First-principles data

formula; symmetry; system; theory; incompressibility [GPa]; lab value
W6CoP2; P-4m2, tetragonal; -; r²SCAN; 289; -
LuCo2Ge2; I4/mmm, tetragonal; -; r²SCAN; 148; -
tetragonal BiOCl; P4/nmm; -; r²SCAN+rVV10; 61; BiOCl (P4/nmm): bulk modulus = 54 GPa (nanostructure, high-pressure X-ray diffraction)
Gd2Pt2In; P4/mbm, tetragonal; -; r²SCAN; 104; -
ScTi2Cu2P4; P-3m1, trigonal; treated as non-magnetic; r²SCAN; 131; -
CeReFeB6; Imm2, orthorhombic; -; r²SCAN; 262; -
PbPo; Fm-3m; -; r²SCAN+rVV10; 42; -
CdBeTe2; I-42d, tetragonal; -; r²SCAN; 49; -
V3Cr2B12; R-3m, rhombohedral; -; r²SCAN; 260; -
Th2CdAl3; P6/mmm; -; r²SCAN; 82; -
CsBi2CdO6; P-1; -; r²SCAN+rVV10; 42; -
EuCuSi; Pnma, orthorhombic; -; r²SCAN; 68; -
ScZnAl; Imma, orthorhombic; -; r²SCAN; 93; -
Cs2HgO2; I4/mmm; -; r²SCAN+rVV10; 28; -
Na3Ru2P2; I4/mmm, tetragonal; -; r²SCAN; 33; -
YNiGa; Pnma, orthorhombic; -; r²SCAN; 99; -
Na2IrP; P4/nmm; -; r²SCAN; 28; -
L10 TiGa; -; -; r²SCAN; 128; -
WB3P5; P6_3mc, hexagonal; -; r²SCAN; 165; -
MnCoSi4; P4/mmm, tetragonal; -; r²SCAN; 192; -
Tl4(SeO3)(SeO4); Cm, monoclinic; -; r²SCAN+rVV10; 29; -
CeGd2Au2; Pbam, orthorhombic; -; r²SCAN; 66; -
VWP2; P6_3/mmc, hexagonal; -; r²SCAN; 213; -
Ta2Si; I4/mcm, tetragonal; -; r²SCAN; 229; -